First-principles data

| compound | symmetry | case | method | remark | calculated band gap [eV] | measured |
|---|---|---|---|---|---|---|
| orthorhombic NbTaF₈ | Cmmm | - | HSE06+D3(BJ) | - | 0.96 | - |
| hexagonal ZnMgSSe | P6₃mc | at a pressure of 1 GPa | DFT-HSE06 | - | 3.18 | - |
| triclinic Zn₆Se₂Te₃S | P1 | - | DSH | - | 2.44 | - |
| Li2MgCdAs2 | P-4m2 | on the lattice of Li2MgCdP2 | DFT-HSE06 | - | 1.76 | - |
| rhombohedral InScN₂ | R3̄m | at a pressure of 9 GPa | DFT-HSE06 | - | 3.09 | - |
| wurtzite ZnO | P6₃mc | - | DFT-HSE06 | - | 2.51 | band gap = 3.37 eV (powder, 10 K, photoluminescence) |
| cubic TlAuYLi | F4̄3m | - | DFT-HSE06 | - | 0.16 | - |
| cubic Cu₂PdPt | Fm3̄m | - | DFT (LDA) | - | 0.00 | - |
| cubic GaCo₂Ru | Fm3̄m | at the lattice parameters of FeCo₂Ga | DFT-HSE06 | - | 0.00 | - |
| rhombohedral Y₃LaBa₃O₉ | R3 | - | DFT-HSE06 | - | 4.99 | - |
| orthorhombic Cu₂Ca₂AsSb | Amm2 | - | HSEsol | doubtful | 0.31 | - |
| cubic Zn₃CdTe₄ | P4̄3m | - | DFT-HSE06 | - | 1.91 | - |
| rhombohedral InLuKCsCl₆ | R3 | at the lattice parameters of CsKScInCl₆ | DFT (LDA) | - | 3.20 | - |
| Mg5CdZn2O8 | P4/mmm | - | DD-r²SCANH | - | 3.55 | - |
| RbMgSb | P4/nmm | - | TASK | - | 2.69 | - |
| monoclinic SnPtSeS₂ | C2/m | under biaxial strain of -0.75% in the (010) plane | DFT-HSE06 | - | 2.01 | - |
| Cs3PS3 | R3m | - | GW (G0W0@LDA) | - | 3.77 | - |
| CsCl-type LaIn | - | - | HSE03 | - | 0.00 | - |
| hexagonal Sr₃Mg₃As₄P₂ | P6̄2m | - | HISS | doubtful | 0.60 | - |
| monoclinic Mg₂Sr₃BaAs₄ | Cm | uniaxially strained by +0.75% along [001] | DD-r²SCANH | - | 2.03 | - |
| hexagonal Ta₂W₃C₅ | P6̄m2 | at the lattice parameters of W₃Mo₂C₅ | optB86b-vdW | - | 0.00 | - |
| CoPdO₂ delafossite | - | - | MS2 | - | 0.00 | band gap = 0 eV (delafossite, metallic, no gap) |
| tetragonal La₂Pd₂PBiO₂ | P4mm | - | HSE12s | - | 0.00 | - |
| rhombohedral TlLaK₂I₆ | R3 | at the lattice parameters of K₂YTlI₆ | r²SCAN+D3(BJ)-ATM | - | 3.29 | - |
| trigonal AlHgSI | P3m1 | - | DD-RSH-CAM | - | 2.02 | - |
| Ba4AsBr5 | Immm | - | DFT-HSE06 | - | 2.28 | - |
| 1T-HfSe₂ | P3̄m1 | uniaxially strained by -0.8% along [11̄00] | DD-PBE0 | - | 0.92 | unstrained HfSe2 (P-3m1): band gap = 1.24 eV (300 K, transmittance and thermoreflectance) |
| cubic GaCu₃ | Pm3̄m | - | DFT-HSE06 | - | 0.00 | - |
| cubic AuSr₂P | Fm3̄m | - | DFT-HSE06 | - | 0.92 | - |
| trigonal Ga₅InP₃As₃ | P3m1 | at the lattice parameters of InGa₅P₃Sb₃ | WC | - | 0.00 | - |
| orthorhombic ScAg₂F₅ | Immm | at a pressure of 6 GPa | DFT-PBEsol | - | 1.33 | - |
| tetragonal Ga₄Si | I4/m | - | HISS | - | 0.00 | - |